Calculated properties

Formula & Symmetry & Case & Theory & Shear modulus [GPa] & Young's modulus [GPa] & experiment \\
\hline
monoclinic Ag$_{3}$In$_{2}$(PO$_{4}$)$_{3}$ & C2/c & - & r2SCAN+rVV10 & 39 & 103 & - \\
orthorhombic Tl$_{3}$VSe$_{2}$S$_{2}$ & Fmm2 & - & r2SCAN+rVV10 & 10 & 26 & - \\
monoclinic Sc$_{2}$RuSi$_{2}$ & C2/m & - & PBEsol & 73 & 184 & - \\
tetragonal NiPdGe & P4/nmm & - & r2SCAN & 58 & 156 & - \\
orthorhombic Hf$_{6}$MnRu$_{5}$ & Immm & - & r2SCAN & 106 & 270 & - \\
orthorhombic RbNb$_{3}$O$_{6}$(TeO$_{3}$)$_{2}$ & Pbcm & - & r2SCAN & 48 & 116 & - \\
fluorite-type strontium fluoride & - & non-spin-polarized & r2SCAN & 36.8 & 94.9 & SrF2 (Fm-3m): shear modulus = 35 GPa (298 K, ultrasonic pulse superposition); SrF2 (cubic, Fm-3m): Young's modulus = 90 GPa (polycrystal, 293 K) \\
orthorhombic La$_{3}$Bi$_{2}$Te & Immm & - & r2SCAN+rVV10 & 31 & 78 & - \\
Ca2Al2Ge3 & C2/m & - & r2SCAN & 34 & 84 & - \\
AgHg2GaS4 & I-42m & - & r2SCAN+rVV10 & 15 & 42 & - \\
monoclinic Li$_{3}$SrP$_{2}$ & C2/m & - & r2SCAN & 34 & 82 & - \\
cubic ordered In$_{0.875}$Al$_{0.125}$Sb & F$\bar{4}$3m & - & r2SCAN+rVV10 & 23 & 60 & - \\
tetragonal LiSn$_{3}$Se$_{4}$ & I4/mmm & - & r2SCAN+rVV10 & 25 & 65 & - \\
hexagonal Th$_{7}$Os$_{3}$ & P6$_{3}$mc & - & r2SCAN & 27 & 73 & - \\
tetragonal TaGa$_{3}$ & I4/mmm & - & LDA & 95 & 237 & - \\
tetragonal Sc$_{3}$Ga$_{2}$Ge$_{3}$ & I4cm & - & r2SCAN & 41 & 106 & - \\
triclinic C$_{5}$H$_{8}$O$_{5}$N$_{2}$ & P$\bar{1}$ & - & r2SCAN+rVV10 & 10 & 27 & - \\
monoclinic ordered Hf$_{0.5}$Zr$_{2.5}$C$_{2}$ & C2/m & - & r2SCAN & 103 & 256 & - \\
vacancy-ordered double perovskite cesium hexachlorotitanate & - & - & r2SCAN+rVV10 & 8 & 21 & - \\
monoclinic AuHg$_{8}$As$_{15}$ & Cm & - & r2SCAN+rVV10 & 11 & 29 & - \\
Ba4Sn11IrO16 & P1 & - & r2SCAN & 22 & 56 & - \\
monoclinic SrCaCrNbO$_{6}$ & Pc & - & PBEsol & 95 & 243 & - \\
tetragonal HfNiAu & I4mm & - & r2SCAN & 64 & 171 & - \\
orthorhombic V$_{20}$Si$_{4}$C$_{7}$P & Cmm2 & - & r2SCAN & 174 & 421 & - \\